Computed values

Compound  Space group  Case  Functional  Remark  Result  measured
Cs₂Ni₃S₄  P6₃/mmc  S-site Br (Br_S) (site 1 of 2), 1 in every 16 substituted  r²SCAN  -  a-axis lattice constant 5.869 Å; c lattice constant 15.25 Å; average of the 3 shortest interatomic distances from the doping site 2.609 Å; change in average atomic volume 0.715 %  -
Mg4AlTaO8  F-43m  Mo substituting for Ta, 1 in 4  r2SCAN+rVV10  -  total magnetic moment per cell 1 μB; maximum site-projected spin moment 0.566 μB  -
CaHf₄Zn₅  P4/mmm  (110) slab, 9.4 Å thick layer  GGA-PBEsol  -  theoretical bandgap energy 0.0 eV  -
PbGeGa₂F₁₀  C2  -  GGA-PBEsol  doubtful  directionally averaged hole effective mass (harmonic mean) 5.215 m_0  -
PdZn₅  Amm2  -  HSE06  doubtful: it includes the strain energy of another functional's geometry  formation energy from the elements -0.3 eV per atom  -
U₂RuC₂  I4/mmm  -  r²SCAN  doubtful  volume per atom 15 Å³ per atom  -
GdBi₂O₄Cl  P4/mmm  biaxially strained by -3% in the (001) plane  DD-r2SCANH  -  theoretical maximum gap around the Fermi energy 3.181 eV; theoretical E_gap (HOMO-LUMO) 3.181 eV; maximum site-projected spin moment 6.902 μB  unstrained GdBi2O4Cl (P4/mmm): band gap 2.34 eV (powder, diffuse reflectance)
Ti₄MnIr  -  (110) film, thickness of about 8 Å, with substitution of the outermost Ir by Pt  HISS  -  density of states N(E) averaged over approximately EF ± 0.2 eV 0.473 states/eV per atom  -